DFT results

formula	symmetry	functional	volume [Å³ per atom]	experimental value
Nb8V intermetallic	I4/mmm	DFT-r2SCAN	17.6	-
magnesium cadmium telluride (MgCd7Te16)	P-4	r2SCAN+rVV10	33.2	-
lithium magnesium aluminum silicide (Li4Mg2AlSi)	P-4m2	DFT-r2SCAN	17.1	-
SrLaC4	P2/c	DFT-r2SCAN	18.0	-
Pt2Al intermetallic	I4/mmm	DFT-r2SCAN	14.6	-
strontium bismuth iodide (Sr2BiI)	R-3m	r2SCAN+rVV10	40.3	-
sodium barium telluride (Na5Ba2Te2)	P4/nmm	DFT-r2SCAN	44.4	-
CoGa(BO3)2	R-3	r2SCAN+U	8.2	-
CuAsS2	R-3	r2SCAN+rVV10	20.1	-
hafnium beryllium carbide (Hf3Be4C5)	R-3m	DFT-r2SCAN	9.7	-
barium palladium antimonide (BaPd2Sb2)	P4/nmm	DFT-r2SCAN	24.6	-
niobium vanadium oxide (NbV3O)	P4/mmm	DFT-PBEsol	12.3	-
Zr2Ti2Nb5Pb intermetallic	P4/mmm	DFT-PBEsol	18.8	-
platinum gold hydride (PtAu3H)	P3m1	DFT-r2SCAN	14.7	-
CaPt2O4	P42/mmc	DFT-PBEsol	13.0	-
delafossite CuInO2	R-3m	r2SCAN+rVV10	13.6	volume = 13.60 Å³/atom (diffraction)
gallium sulfide (Ga2S3)	Imm2	r2SCAN+rVV10	21.4	Ga2S3 (Cc): volume = 21.34 Å³/atom (294 K, diffraction)
PrCuIn intermetallic	P-62m	DFT-r2SCAN	22.9	-
FePd	P4/mmm	DFT-r2SCAN	13.7	-
EuPdIn2 intermetallic	Cmcm	DFT-r2SCAN	23.6	-
Be2SnGeP4	P-4m2	DFT-r2SCAN	18.7	-
sodium lithium beryllium oxide (Na3Li3BeO4)	P6_3mc	DFT-r2SCAN	9.5	-
BaTeF	P2_1/c	DFT-r2SCAN	30.4	-
Mg4Se3S	R-3m	r2SCAN+rVV10	19.6	-